At the r2SCAN meta-GGA level, Pt2Ag4Zn in I4/mmm shows a net magnetic moment μ of 0.00 μ_B/atom.
At the rev-vdW-DF2 level, rhombohedral LaTbSbS in R3m (remark: 4f moments left out) shows a net magnetic moment μ of 0.00 μ_B/atom.
At the r2SCAN meta-GGA level, Ga5Sb4P in I-4 shows a net magnetic moment μ of 0.00 μ_B/atom.
At the r2SCAN meta-GGA level, monoclinic RbBa3Ca12Nb16O48 in Pm shows a net magnetic moment μ of 0.00 μ_B/atom.
At the r2SCAN meta-GGA level, HfMo3O8 in P63mc shows a net magnetic moment μ of 0.00 μ_B/atom.
According to r2SCAN meta-GGA, tetragonal Re4Al3 in I4/mmm has a net magnetic moment μ of 0.00 μ_B/atom.
According to r2SCAN meta-GGA, Zn2Ge5N8 in P-42m has a net magnetic moment μ of 0.00 μ_B/atom.
At the HSE06 hybrid DFT level, CaTiO3 in R-3c shows a net magnetic moment μ of 0.00 μ_B/atom.
According to r2SCAN+rVV10, monoclinic CdTe2 in Cc has a net magnetic moment μ of 0.00 μ_B/atom.
At the r2SCAN meta-GGA level, hexagonal Cs3Ag in P63/mcm shows a net magnetic moment μ of 0.00 μ_B/atom.
At the r2SCAN meta-GGA level, monoclinic Y2AsN3 in Cm shows a net magnetic moment μ of 0.00 μ_B/atom.
According to r2SCAN meta-GGA, shandite-type Ni3In2S2 has a net magnetic moment μ of 0.00 μ_B/atom.
At the r2SCAN meta-GGA level, orthorhombic HfIr in Cmcm shows a net magnetic moment μ of 0.00 μ_B/atom.
At the r2SCAN meta-GGA level, orthorhombic SmGaS3 in Pnma (remark: 4f moments left out) shows a net magnetic moment μ of 0.00 μ_B/atom.
According to r2SCAN meta-GGA, Hf2Os3IrZn2 in Pn-3m has a net magnetic moment μ of 0.00 μ_B/atom.
At the r2SCAN meta-GGA level, half-Heusler MnAuSn shows a net magnetic moment μ of 1.40 μ_B/atom. In the lab, it shows a saturation moment per atom of 1.267 μB (saturation magnetisation).